Computed values

Within HSEsol, sodium beta-alumina (NaAl11O17) is found to have a computed band gap of 6.5 eV. As measured, it has a band gap of 6.0 eV (β-alumina).

Within optB86b-vdW, Sc2Co (I4/mcm) is found to have a formation energy of -0.3 eV per atom. Measurements on it find a formation enthalpy of -80.09 kJ/mol (powder, direct synthesis calorimetry).